| Crystal | Space group | Case | experiment | Method | Remark | Result |
|---|---|---|---|---|---|---|
| rhombohedral Ta2NbWO6 | R3 | - | - | hybrid DFT (HSE06) | - | heat of formation -1.92 eV per atom |
| SrRu2SiGe | I4mm | - | - | vdW-DF2 | - | density of states within about 0.4 eV of the Fermi energy 0.489 states/eV per atom; excess enthalpy over a mechanical mixture of I4/mmm SrRu2Ge2 and I4/mmm SrRu2Si2 -2.970 meV/atom |
| TaSi3CGe3 | R3m | - | - | DFT (PBEsol) | - | lowest zone-centre optic mode frequency (negative when imaginary) 44.48 cm⁻¹ |
| CdSiP2 | I-42d | -1% biaxial strain in the (100) plane | - | DFT (LDA) | - | volume 20.4 Å³/atom |
| YAsO3 | R3m | - | - | DFT (LDA) | - | K_0 79 GPa |
| hexagonal Na2Be2SbAs | P-6m2 | SL with (m, n) = (1, 1) | - | MS0 | - | volume 20.8 Å³/atom |
| Y2Ga3Al3 | Pmmm | - | - | DFT (PBEsol) | - | volume 18.6 Å³/atom |
| monoclinic iron chromium sulfide | C2/m | external pressure of 3 GPa | FeCr2S4 (Fd-3m) at ambient pressure: volume = 17.85 Å³/atom (diffraction) | DFT (r2SCAN) | - | volume 13.2 Å³/atom |
| rhombohedral Cu4LiI5 | R-3m | - | - | hybrid DFT (HSE06) | - | heat of formation -0.45 eV per atom |
| cubic TiGeO4 | F-43m | - | - | DFT (r2SCAN) | - | volume 22.5 Å³/atom |
| tetragonal LaTeSe2O | P4/nmm | - | - | LDA+U | - | density of states within about 0.2 eV of the Fermi energy 0.151 states/eV per atom |
| zinc-blende aluminum arsenide | F-43m | sheared by +4.5% between the [001] and [110] axes | - | DFT (PBEsol) | - | strain energy 7.430 meV/atom; shear stress 2.316 GPa |
| monoclinic C4Nb5Mo3 | Cm | - | - | DFT (r2SCAN) | - | average distance from Mo to its 3 nearest neighbors 2.130 Å; average distance from Nb to its 3 nearest neighbors 2.179 Å |
| tetragonal CaAg2S2 | I41/amd | - | - | hybrid DFT (HSE06) | - | calculated density 4.827 g/cm³; mean NN distance 2.484 Å; length of lattice vector a 5.913 Å; c-axis lattice parameter 12.59 Å; average nearest-neighbor distance at the 6-coordinate Ca site 2.927 Å |
| TiIr4Pt | F-43m | - | - | r2SCAN+SOC | - | calculated band gap 0.00 eV |
| orthorhombic ordered Mg0.6Hg0.4O | Immm | - | - | revTPSS | doubtful: it includes the strain energy of another functional's geometry | heat of formation -1.68 eV per atom |